Formula & Space group & System & Theory & Remark & Result & measured \\
\hline
trigonal MoWV2Te8 & #156 & Nb_Mo center, 1 in 4 & r²SCAN+rVV10 & - & a 3.585 Å; lattice parameter c 27.98 Å; average of the 6 shortest interatomic distances from the doping site 2.768 Å; atomic volume change ΔΩ/Ω0 0.150 % & - \\
vysotskite (PdS) & #84 & Li_Pd center (site 3 of 3), 1 in 16 & r²SCAN & - & a 6.481 Å; lattice parameter c 6.660 Å; average of the 4 shortest interatomic distances from the doping site 2.442 Å; atomic volume change ΔΩ/Ω0 0.581 % & - \\
monoclinic V2Ta3C5 & #12 & B_C center (next to 3 Ta and 3 V), 1 in 15 & r²SCAN & - & a 10.25 Å; unit-cell parameter b 3.087 Å; lattice parameter c 7.570 Å; average of the 6 shortest interatomic distances from the doping site 2.191 Å; atomic volume change ΔΩ/Ω0 0.361 % & - \\
hexagonal NpI3 & #176 & - & PBEsol & not the ground state & a 8.548 Å; lattice parameter c 4.530 Å; calculated density 7.158 g/cm3; nearest-neighbor distance averaged over all atoms 3.206 Å; smallest interatomic separation 3.206 Å & NpI3 (Cmcm): density 6.82 g/cm³ (298 K) \\
orthorhombic AuK2Sb & #63 & - & r²SCAN & - & a 10.50 Å; unit-cell parameter b 7.856 Å; lattice parameter c 6.577 Å & a = 10.45 Å (single crystal, single-crystal X-ray diffraction, on the paper's own axes) \\
tetragonal Rh5MnSe8 & #119 & Ir_Rh center (4-fold site), 1 in 10 & PBEsol & - & a 7.216 Å; lattice parameter c 10.31 Å; average of the 4 shortest interatomic distances from the doping site 2.375 Å; atomic volume change ΔΩ/Ω0 -0.001 % & - \\
triclinic CuK6Si2O8 & #2 & S_O center (site 3 of 4), 4.17% S & HSE06 & - & a 6.283 Å; unit-cell parameter b 6.756 Å; lattice parameter c 7.642 Å; mean distance between the dopant and the closest atom 2.159 Å; atomic volume change ΔΩ/Ω0 2.832 % & - \\
Y6As2PS3 & P-1 & - & r²SCAN & - & a 4.004 Å; unit-cell parameter b 7.999 Å; lattice parameter c 8.937 Å & - \\
rhombohedral Cr3Hf4C2N5 & #160 & Zr_Hf center (site 3 of 4), 8.33% Zr & PBEsol & - & a 3.137 Å; lattice parameter c 50.80 Å; average of the 6 shortest interatomic distances from the doping site 2.254 Å; atomic volume change ΔΩ/Ω0 0.224 % & - \\
monoclinic BiAg5Ba2S6 & #12 & As_S center (next to 3 Ag, 2 Ba and 1 Bi), 8.33% As & r²SCAN & - & a 13.99 Å; unit-cell parameter b 4.247 Å; lattice parameter c 11.32 Å; average of the 6 shortest interatomic distances from the doping site 2.904 Å; atomic volume change ΔΩ/Ω0 1.058 % & - \\
rhombohedral ordered SnS0.2Te0.8 & #166 & - & PBEsol & - & a 4.374 Å; lattice parameter c 53.23 Å; calculated density 6.416 g/cm3; nearest-neighbor distance averaged over all atoms 3.067 Å; smallest interatomic separation 2.915 Å & - \\
cubic V4MgS8 & #216 & P_S center (4-fold site), 1 in 32 & r²SCAN & - & a 9.873 Å; average of the 4 shortest interatomic distances from the doping site 2.470 Å; atomic volume change ΔΩ/Ω0 0.129 % & - \\
zinc-blende CdS & #216 & Re_Cd center, 1 in 16 & r²SCAN & - & a 5.864 Å; average of the 4 shortest interatomic distances from the doping site 2.286 Å; atomic volume change ΔΩ/Ω0 -0.708 % & - \\
La3Bi7 & - & (010) film, about 13 Å thick & PBEsol & - & a 4.814 Å; unit-cell parameter b 4.845 Å; nearest-neighbor distance averaged over all atoms 3.361 Å; thickness between the outermost atoms 10.46 Å & - \\
monoclinic SnHfS2Te2 & #10 & - & r²SCAN+D3(BJ) & - & a 6.576 Å; unit-cell parameter b 3.771 Å; lattice parameter c 6.690 Å; calculated density 6.208 g/cm3; nearest-neighbor distance averaged over all atoms 2.660 Å; angle β between the conventional lattice vectors a and c 96.30 degrees & - \\
orthorhombic AlPtLu & #62 & - & r²SCAN & - & a 6.731 Å; unit-cell parameter b 4.351 Å; lattice parameter c 7.665 Å; calculated density 11.75 g/cm3; nearest-neighbor distance averaged over all atoms 2.648 Å; smallest interatomic separation 2.566 Å & - \\
rhombohedral Ga6In2P7As & #160 & Cd_Ga center (site 6 of 6), 1 in 18 & r²SCAN & - & a 3.965 Å; lattice parameter c 77.86 Å; average of the 4 shortest interatomic distances from the doping site 2.531 Å; atomic volume change ΔΩ/Ω0 0.845 % & - \\
monoclinic ordered Mg0.4Cd0.6Se & #8 & Sb_Se center (site 1 of 5), 1 in 15 & r²SCAN & - & a 14.36 Å; unit-cell parameter b 4.245 Å; lattice parameter c 10.62 Å; average of the 4 shortest interatomic distances from the doping site 2.787 Å; atomic volume change ΔΩ/Ω0 1.515 % & - \\
rhombohedral AlCuF6 & #148 & - & r²SCAN & - & a 4.784 Å; lattice parameter c 12.80 Å; calculated density 4.014 g/cm3; nearest-neighbor distance averaged over all atoms 1.818 Å; smallest interatomic separation 1.807 Å & - \\
Ta2Te3 & - & 2D sheet & r²SCAN & - & a 3.573 Å; unit-cell parameter b 10.34 Å; thickness between the outermost atoms 4.092 Å & - \\
Na2PbCdCl6 & R3 & Ag substituting for Na (site 1 of 2), 1 in 8 & r²SCAN & - & a 6.987 Å; lattice parameter c 18.82 Å; average of the 6 shortest interatomic distances from the doping site 2.783 Å; atomic volume change ΔΩ/Ω0 -0.297 % & - \\
Mg5Sc4 & I4/mmm & In substituting for Mg (next to 8 Mg and 4 Sc), 5% In & r²SCAN & - & a 9.440 Å; lattice parameter c 4.723 Å; average of the 12 shortest interatomic distances from the doping site 3.167 Å; atomic volume change ΔΩ/Ω0 -0.578 % & - \\
tetragonal Ru2LaSrGe2 & #99 & Hf_La center, 1 in 4 & r²SCAN & - & a 4.318 Å; lattice parameter c 7.189 Å; average of the 9 shortest interatomic distances from the doping site 2.857 Å; atomic volume change ΔΩ/Ω0 -1.703 % & - \\
tetragonal BiCu2Pd9 & #123 & Au_Pd center (site 2 of 4), 1 in 18 & r²SCAN & - & a 4.002 Å; lattice parameter c 11.45 Å; average of the 12 shortest interatomic distances from the doping site 2.756 Å; atomic volume change ΔΩ/Ω0 0.721 % & - \\